First-principles data

Rb4TiVF10 in C2/m
functional: GAM
calculated Eg: 0.00 eV

NbSi in P2_13, (001) surface plane, 10.0 Å thick
functional: hybrid DFT (HSE06)
calculated Eg: 0.00 eV

Pd5Te in C2/m
functional: r2SCAN+SOC
calculated Eg: 0.00 eV
measured: Pd5Te (phase not stated): band gap = 0 eV (a metal, no gap)

delta-GaSe in P6_3mc
functional: DFT-LDA
calculated Eg: 0.72 eV
measured: GaSe (P63mc): band gap = 3.5 eV (film, 1 layer, 77 K, scanning tunnelling spectroscopy)

Ca2La2Pd2CuAg in Cm
functional: hybrid DFT (HSE06)
calculated Eg: 0.00 eV

YbOBr in P4/nmm, sheet, 3 layers
functional: HSE06+D3(BJ)
calculated Eg: 0.00 eV

Ni6TiSi4 in P-6m2
functional: HSEsol
calculated Eg: 0.00 eV

Mg3TiNi4 in P4/mmm, (110) surface plane, 6.3 Å thick
functional: HISS
calculated Eg: 0.00 eV

LiBaBi in P4/nmm
functional: LAK
calculated Eg: 0.30 eV

Mg6RhBi2 in P-62m, (10-10) surface, 7.0 Å film
functional: DFT (r2SCAN)
calculated Eg: 0.00 eV

Ru3Pt5 in P4/mmm, (110) surface plane, 7.7 Å thick
functional: DFT-LDA
calculated Eg: 0.00 eV

Pd8Cu, (110) film, about 12 Å thick ({100} on the underlying cubic axes)
functional: hybrid DFT (HSE06)
calculated Eg: 0.00 eV

HfNiGe2 in P4/nmm, (100) surface plane, 7.6 Å thick
functional: hybrid DFT (HSE06)
calculated Eg: 0.00 eV

ZrTaAlC in P63mc, (10-10) surface, 8.2 Å film
functional: hybrid DFT (HSE06)
calculated Eg: 0.00 eV

TiNb4C4 in I4/m
functional: HISS+SOC
calculated Eg: 0.00 eV

Mg5Pd in P4/mmm, (101) surface, 12.4 Å film
functional: DFT (r2SCAN)
calculated Eg: 0.00 eV

CdZn2S3 in R3m
functional: HISS
calculated Eg: 3.13 eV

Cu7Zn2Ga2 in Imm2
functional: hybrid DFT (HSE06)
calculated Eg: 0.00 eV

Mg2Cd2SeTe3 in Amm2
functional: DFT (r2SCAN)
calculated Eg: 1.70 eV

CsCaSbBr6 in P312, (11-20) surface plane, 3.7 Å thick
functional: DFT (r2SCAN)
calculated Eg: 2.52 eV

TaNi7As2 in I4/mmm, (100) surface plane, 5.5 Å thick
functional: hybrid DFT (HSE06)
calculated Eg: 0.00 eV

AlB2-type CrB2, (10-11) surface plane, 3.9 Å thick
functional: hybrid DFT (HSE06)
calculated Eg: 0.00 eV
measured: bulk CrB2 (P6/mmm): band gap = 0 eV (a metal, no gap)

Ba2PbF6 in Immm, (100) surface plane, 4.3 Å thick
functional: hybrid DFT (HSE06)
calculated Eg: 6.33 eV

SrCuZn in P-62m
functional: DFT (r2SCAN)
calculated Eg: 0.00 eV